Calculated properties

crystal; symmetry; case; method; mean atomic volume [Å³/atom]; observed
Heusler SnTaCo₂; -; -; r²SCAN; 14.5; -
Ir₃Rh₄Mg₄P₆; Pm3̄n, cubic; -; GGA-PBEsol; 14.2; -
Sr2PdAs2; Immm; -; r²SCAN; 25.0; -
hexagonal potassium hexafluorogermanate; P6₃mc, hexagonal; -; r²SCAN; 14.5; K2GeF6 (P-3m1): volume = 14.13 Å³/atom (diffraction)
TlPd₃; Pm3̄m, cubic; -; r2SCAN+rVV10; 16.3; TlPd3 (I4/mmm): volume = 16.11 Å³/atom (diffraction)
Pa₉Th; P4/nmm, tetragonal; -; GGA-PBEsol; 24.1; -
velikite (SnHgCu₂S₄); -; -; r²SCAN; 21.3; -
Sn₃VTi₄; P3̄1m, trigonal; -; r²SCAN; 18.6; -
NbPbS₂; P6₃/mmc, hexagonal; -; r²SCAN; 22.0; -
K2PtPb; Cmcm; -; r2SCAN+rVV10; 31.5; -
Ir₄Rh₆Ge; C2/m, monoclinic; -; r²SCAN; 13.9; -
PtSrLi; P6₃/mmc, hexagonal; -; GGA-PBE; 23.3; -
La₂BaSe₄; I4̄2d, tetragonal; -; r²SCAN; 28.8; -
SiS₂ (silicon disulfide); C2, monoclinic; -; r²SCAN; 32.2; SiS2 (I-42d): volume = 21.34 Å³/atom (diffraction)
famatinite Cu₃SbS₄; -; -; r2SCAN+rVV10; 19.1; volume = 19.49 Å³/atom (diffraction)
ZrBi₂CaO₆; P2₁/c, monoclinic; -; r²SCAN; 14.4; -
La2Ni2Cd; Cmmm; -; r2SCAN+rVV10; 22.6; -
Cs2CeB6O12; R-3; -; r2SCAN+rVV10; 13.9; -
PbCuNb₃; P4/nmm, tetragonal; -; r²SCAN; 19.4; -
Bi₂Ca₄Se; I4̄2d, tetragonal; -; r2SCAN+rVV10; 29.6; -
Ruddlesden-Popper Al₂La₂SrO₇; I4/mmm, tetragonal; -; r²SCAN; 12.1; -
Si₅₁Se; R3, rhombohedral; -; r²SCAN; 20.2; -
NiLa₂I; P6₃/mmc, hexagonal; without spin polarization; r2SCAN+rVV10; 30.8; -
PbY₃B; Pm3̄m, cubic; -; r²SCAN; 25.6; -